Computed values

- Ga2AlN3 (space group Imm2): DFT-LDA m_e* 0.24 m₀
- zinc-blende cadmium selenide: AM05+U m_e* 0.06 m₀; vs measured: CdSe (F-43m): electron mass 0.119 m_e (film, doped, 10.5 nm, 4.2 K, cyclotron resonance)
- rock-salt calcium sulfide, under uniaxial strain of +1.2% in the [001] direction: GGA-PBEsol (remark: doubtful) m_e* 0.40 m₀
- 3C-SiC (space group F-43m), +2.4% uniaxial strain along [110], other dimensions held: GFN1-xTB (tight binding) m_e* 0.44 m₀; vs measured: unstrained SiC (zincblende, F-43m): electron mass 0.31 m_e
- fluorite calcium fluoride, (001) in-plane biaxial strain of -3%, no out-of-plane cell relaxation: r²SCAN+rVV10 m_e* 0.57 m₀
- BaCu2Se2 (space group I4/mmm, no. 139): r²SCAN m_e* 0.26 m₀
- antifluorite Li2S (space group Fm-3m): AM05 m_e* 0.40 m₀
- ZnTe (space group F-43m): GGA-PBE m_e* 0.08 m₀; vs measured: electron mass 0.13 m_e
- antifluorite lithium selenide: GGA-PBEsol m_e* 0.37 m₀
- tetragonal lead titanate: GGA-PBE (remark: doubtful: it relaxed to a cell whose proportions differ from the given one's by over 8%) m_e* 1.03 m₀
- ordered Mg0.5Hg0.5S (space group P-4m2, no. 115), under uniaxial strain of -1% in the [001] direction: MS2 m_e* 0.18 m₀
- ordered In0.5Al0.5P (space group P-4m2, no. 115): AM05 m_e* 0.26 m₀